crystal  symmetry  system  experiment  method  calculated E_g^dir [eV]
monoclinic mercury tin sulfide HgSnS(010)  P2₁/m  11.9 Å slab  -  HSEsol  0.554
orthorhombic Ag₃BrI₂(010)  Imm2  6.7 Å slab  -  HSEsol  3.058
anatase TiO₂  I4₁/amd  -  smallest direct gap = 3.98 eV (anatase, experiment quoted from earlier work)  hybrid DFT (HSE06)  3.960
IrSbAs  P21/c  -  -  r2SCAN+D3(BJ)-ATM  1.075
monoclinic calcium lanthanum hafnium oxide CaLa₂HfO₆(010)  P2₁/c  9.0 Å slab  -  BEEF-vdW  3.014
monoclinic calcium aluminum oxide CaAl₂O₄(010)  P2₁/m  7.5 Å slab  -  DFT (PBEsol)  4.003
rhombohedral Al₂In₂BAs₅(112̄0)  R3m  6.0 Å slab  -  HISS  0.840
rhombohedral cesium calcium iodide CsCaI₃(101̄0)  R3̄c  5.0 Å slab  -  DFT (r2SCAN)  4.711